Computed values

orthorhombic O₃PbSr (space group #62) | DFT (r2SCAN) | volume: 14.8 Å³ per atom [lab value: volume 14.54 Å³/atom (diffraction)]
F₃Ga (space group #63) | DFT (r2SCAN) | volume: 13.5 Å³ per atom [lab value: F3Ga (R-3c): volume 11.77 Å³/atom (293 K, diffraction)]
Au₂LiNZr₃ (space group #227) | DFT (r2SCAN) | volume: 16.5 Å³ per atom
Ba4Nb12O19 (space group Cmmm) | DFT (r2SCAN) | volume: 13.4 Å³ per atom
Co₂Ge₃Pt₃ (space group #55) | DFT (r2SCAN) | volume: 14.9 Å³ per atom
Zr3SiC (space group Cmcm) | DFT (r2SCAN) | volume: 17.3 Å³ per atom
Mo₈S₁₅Tc (space group #156) | r2SCAN+rVV10 | volume: 17.7 Å³ per atom
Al₈C₇Zr (space group #166) | DFT (r2SCAN) | volume: 11.7 Å³ per atom
O₄Pb₂Ti (space group #135) | vdW-DF3-opt2 | volume: 16.3 Å³ per atom
Rh2NbIn (space group I4/mmm) | revTPSS | volume: 15.8 Å³ per atom
Na₁₂O₁₇V₄ (space group #6) | DFT (r2SCAN) | volume: 14.3 Å³ per atom
GePt₃₅S₃₆ (space group #25) | r2SCANh | volume: 18.6 Å³ per atom